Task: estimate the r²SCAN+rVV10 result for a substitutional Au impurity at the Cd site (Au(Cd)) (site 1 of 2) in CdHgSSe [Pm] (on 1 of 8 sublattice sites).
Answer: energy of substitution 2.47 eV

Task: estimate the LDA result for the (100) surface plane of AgAuCl6Cs2 [I4/mmm] (10.8 Å thick film).
Answer: ionization potential (IP) 6.41 eV

Q: What does PBEsol give for TiNiAl6 [C2]?
A: The volume per atom is 14.7 Å³/atom.

Task: estimate the r²SCAN+SOC result for a substitutional Sb impurity at the Si site (Sb(Si)) (site 4 of 5) in C8Si5Ta3 [Pm] (on 1 of 10 sublattice sites).
Answer: density of states within about 0.4 eV of the Fermi energy 0.279 states/eV per atom

Q: What does r²SCAN+D4 give for the (010) surface plane of Ca3Cu2O5 [Immm] (3.8 Å thick film)?
A: The EA is 4.07 eV.

Experimentally, undoped SrSnO3 (orthorhombic perovskite, Pnma) has a band gap of 4.27 eV (indirect).
Task: estimate the HSE06 result for a substitutional Sc impurity at the Sr site (Sc(Sr)) in orthorhombic perovskite strontium stannate [Pnma] (on 1 of 8 sublattice sites).
Answer: calculated maximum bandgap in the neighbourhood of the Fermi energy 3.282 eV and calculated occupied-unoccupied gap 0.000 eV

Task: estimate the MS-PBEl result for a neutral Ag-on-Ge antisite in Ag2GeTe3 [Cm] (30-atom cell, from the pure elements) (remark: doubtful: it includes the strain energy of another functional's geometry).
Answer: energy of formation 0.49 eV

Task: estimate the PBEsol result for a neutral Ni-on-S antisite (Ni(S)) (4-fold site) in AuNi4S8 [F-43m] (26 atoms per supercell).
Answer: density of states within about 0.4 eV of the Fermi energy 0.530 states/eV per atom

Task: estimate the OFR2 result for a substitutional Ga impurity at the Al site (Ga(Al)) in Al3Fe2Si [Fd-3m] (on 1 of 12 sublattice sites).
Answer: density of states within about 0.4 eV of the Fermi energy 0.570 states/eV per atom

Q: What does r2SCAN give for a substitutional Ge impurity at the Ag site (Ge(Ag)) in 3R-silver gallium oxide (on 1 of 7 sublattice sites)?
A: The total magnetic moment per cell is 1 μ_B and the largest on-site spin moment is 0.165 μ_B.

Experimentally, B3Si (Imma) has a = 8.392, b = 12.568, c = 6.213 Å (single crystal, 295 K, single-crystal X-ray diffraction, on the paper's own axes).
Task: estimate the HSE06 result for β-B3Si.
Answer: cell length a 8.340 Å, cell parameter along the b axis 12.53 Å and c lattice constant 6.196 Å

Task: estimate the r2SCAN result for the (110) surface plane of FeNi5 [P4/mmm] (3.5 Å thick film).
Answer: work function 4.85 eV

Task: estimate the PBEsol result for a neutral Te-on-Pb antisite (Te(Pb)) (next to 2 S and 4 Te) in ordered PbS0.5Te0.5 [P-1] (32 atoms per supercell).
Answer: calculated occupied-unoccupied gap 0.000 eV

Q: What does HSE06 give for a substitutional Ge impurity at the Al site (Ge(Al)) (site 4 of 6) in Al6AsP3Sb2 [P3m1] (on 1 of 18 sublattice sites) (remark: doubtful)?
A: The total magnetic moment per cell is 1 μ_B.

Task: estimate the r²SCAN+rVV10 result for a substitutional Cu impurity at the Cd site (Cu(Cd)) (site 1 of 3) in Cd3Hg3MgS7 [P1] (on 1 of 6 sublattice sites).
Answer: energy of substitution 1.63 eV

Task: estimate the LDA+U+SOC result for the (10-10) surface plane of AgDySn [P63mc] (4.1 Å thick film) (remark: doubtful).
Answer: density of states within about 0.2 eV of the Fermi energy 1.288 states/eV per atom

Q: What does HSE12s give for Sc substituting for Ta (site 1 of 2) in Ta3Mo13 [Amm2] (1 in 6)?
A: The density of states within about 0.4 eV of the Fermi energy is 0.438 states/eV per atom.

Task: estimate the HSE06 result for In3S4 [Fd-3m].
Answer: density of states within about 0.4 eV of the Fermi energy 0.296 states/eV per atom

Q: What does r2SCAN give for Ge4Mo3Zr2 [P21/c]?
A: The shortest nearest-neighbor distance is 2.519 Å.

Q: What does r²SCAN+D3(BJ) give for S8Ta2VW [Imm2]?
A: The density of states within about 0.4 eV of the Fermi energy is 0.509 states/eV per atom.

Q: What does PBEsol give for Al5B20C2N23 [P1] (middle pair) (remark: doubtful: the cell isn't fully relaxed)?
A: The pair interaction energy (negative = attractive) is -0.926 eV.

Task: estimate the MS0 result for a neutral N vacancy in LaAuN [P4/nmm] (24-atom cell).
Answer: density of states within about 0.4 eV of the Fermi energy 0.298 states/eV per atom

Q: What does SOGGA give for the (110) surface plane of AlW [P4/nmm] (11.5 Å thick film)?
A: The calculated band gap is 0.00 eV.

Q: What does HSE06 give for Pd5Zn [C2/m]?
A: The volume per atom is 14.7 Å³/atom.